Simulation summary

- Al2NP [P3m1]: HSE06 calculated largest gap near EF 0.210 eV, calculated HOMO-LUMO gap 0.210 eV
- GeSi₂ [P3m1], Sb substituting for Ge (Sb_Ge) (next to 3 Ge and 1 Si), 1 out of 12: LDA calculated largest gap near EF 0.219 eV, calculated HOMO-LUMO gap 0.000 eV
- MoS₄W [P6̄m2], neutral S monovacancy (V_S) (next to 3 W), 24-atom supercell: PBE+D3(BJ) calculated largest gap near EF 0.433 eV, calculated HOMO-LUMO gap 0.433 eV; vs expt.: undoped MoS4W (alloy, P63/mmc): band gap 1.4 eV (photoluminescence at ambient conditions)
- BaSrHfTiO6 [F-43m]: HSE06 calculated largest gap near EF 3.971 eV, calculated HOMO-LUMO gap 3.971 eV
- MgTe₂Zn [R3m], neutral Zn monovacancy (V_Zn) (site 1 of 2), 32-atom supercell: r2SCAN (remark: doubtful: the moment doesn't fit the electron count, so bands are partly filled on this k-mesh) calculated largest gap near EF 1.649 eV, calculated HOMO-LUMO gap 0.000 eV
- GaInSeTe [R3m]: r2SCAN calculated largest gap near EF 0.935 eV, calculated HOMO-LUMO gap 0.935 eV
- Ba₂HfO₄ [I4/mmm], neutral O monovacancy (V_O) (next to 1 Hf), 35-atom supercell: HSE06@PBE calculated largest gap near EF 3.978 eV, calculated HOMO-LUMO gap 0.940 eV
- MgO₂Zn [R3̄m], neutral Mg monovacancy (V_Mg), 28-atom supercell: HSE06 calculated largest gap near EF 3.932 eV, calculated HOMO-LUMO gap 0.000 eV, total magnetic moment per cell 2 μB, maximum atom-resolved spin moment 0.196 μB; vs expt.: Mg0.5Zn0.5O (alloy): band gap 4.5 eV (film, metastable solid solution)
- Mg3Zn2O5 [R-3m], neutral Zn vacancy, 40-atom cell: r2SCANh calculated largest gap near EF 4.222 eV, calculated HOMO-LUMO gap 0.000 eV, total magnetic moment per cell 2 μB, maximum atom-resolved spin moment 0.229 μB
- CuAu-ordered Ga2PAs [P-4m2], Si substituting for P, 1 in 8: PBEsol calculated largest gap near EF 0.966 eV, calculated HOMO-LUMO gap 0.000 eV; vs expt.: undoped Ga2PAs (alloy, F-43m): band gap 2.0 eV (300 K)
- AlGa₄Sb₅ [Cm], neutral antisite Al on the Ga sublattice (Al_Ga) (site 1 of 2), 30-atom supercell: HSE06@PBE calculated largest gap near EF 0.980 eV, calculated HOMO-LUMO gap 0.980 eV; vs expt.: Al0.2Ga0.8Sb (alloy, F-43m): band gap 0.94 eV (300 K, cast ingot, p-type 8.6e17 to 2.8e18 cm-3, optical)
- S₃SeW₂ [P3m1]: MS2 calculated largest gap near EF 1.030 eV, calculated HOMO-LUMO gap 1.030 eV
- GeN₄Si₂ [R3m], O substituting for N (O_N) (site 4 of 4), 1 out of 16: WC calculated largest gap near EF 1.644 eV, calculated HOMO-LUMO gap 0.000 eV
- Ge₂N₄Sn [Imma], neutral antisite Sn on the Ge sublattice (Sn_Ge) (6-fold site), 28-atom supercell: PBE calculated largest gap near EF 0.618 eV, calculated HOMO-LUMO gap 0.618 eV
- AsLaTe [Pnma], neutral As monovacancy (V_As), 24-atom supercell: r2SCAN calculated largest gap near EF 0.330 eV, calculated HOMO-LUMO gap 0.000 eV
- Bi₂S₃Sb₂Te₃ [Cm]: r2SCAN0 calculated largest gap near EF 1.328 eV, calculated HOMO-LUMO gap 1.328 eV
- Ge₃SSeTe [Cm], at a (112̄0) biaxial strain of -1.5%: HSE06@PBE calculated largest gap near EF 0.611 eV, calculated HOMO-LUMO gap 0.611 eV
- Mo₂S₃Se [P3m1], Bi substituting for Se (Bi_Se), 1 out of 4: HSE06 calculated largest gap near EF 0.779 eV, calculated HOMO-LUMO gap 0.000 eV; vs expt.: Mo2S3Se (alloy, P63/mmc): optical gap 1.79 eV (1 layer, photoluminescence)
- B5NP4 [Cm], neutral B vacancy (site 1 of 5), 30-atom cell: PBE+D3(BJ) calculated largest gap near EF 0.246 eV, calculated HOMO-LUMO gap 0.000 eV
- AgAuO [Cmme]: RPBE calculated largest gap near EF 0.511 eV, calculated HOMO-LUMO gap 0.511 eV
- Mo₂S₇TeW₂ [P3m1]: PBE calculated largest gap near EF 0.270 eV, calculated HOMO-LUMO gap 0.270 eV
- LuO₇Si₂Y [C2]: r2SCAN calculated largest gap near EF 5.411 eV, calculated HOMO-LUMO gap 5.411 eV
- Mg₃S₅SeZn₃ [P3m1], neutral S monovacancy (V_S) (site 3 of 5), 36-atom supercell: HSE06@PBE calculated largest gap near EF 2.277 eV, calculated HOMO-LUMO gap 2.277 eV
- CdCs₄HgTe₂ [R3̄m], neutral Te monovacancy (V_Te), biaxially strained by -2% in the (0001) plane ({111} in cubic notation), cell of 32 atoms: HSE06 calculated largest gap near EF 1.651 eV, calculated HOMO-LUMO gap 0.394 eV